First-principles data

With GGA-PBEsol, we obtain for CuAl2O4 spinel a magnetic moment of 0.1 μB per atom.

Calculations on VPtTe4 (P2/m) with PBE+D3(BJ) yield a distance from tellurium to the closest atom in its first coordination shell of 2.675 Å and a longest center-to-vertex distance in the Te coordination polyhedron of 2.740 Å.

Calculations on CSi2O6 (C222) with GGA-PBEsol yield a conduction-band effective mass of 0.54 m0.

With BLYP, we obtain for Sc2BN3 (P63mc) a conduction-band effective mass of 0.34 m0.

Calculations on half-Heusler NbFeSb with HSE yield a theoretical band gap Eg of 1.2 eV. As measured, it has a band gap of 0.41 eV (room-temperature FTIR reflectance).

With GGA-PBEsol, we obtain for Ga2InAsSb2 (P3m1) a density of electronic states g(E) within roughly 0.2 eV on either side of the Fermi level of 0.075 states/eV per atom.

Calculations on Co3Ag (P-6m2) with GGA-PBEsol yield a Drude plasma energy ħω_p along the c axis of 4.982 eV, a directionally averaged resistivity–mean free path product of 7.945 10⁻¹⁶ Ω m², a basal-plane ρλ of 6.926 10⁻¹⁶ Ω m² and a ρ × λ parallel to the c axis of 11.26 10⁻¹⁶ Ω m².

Calculations on CrB-type NiB with r²SCAN yield a density of electronic states g(E) within roughly 0.2 eV on either side of the Fermi level of 0.263 states/eV per atom and a ⟨vF⟩ of 5.239 10⁵ m/s.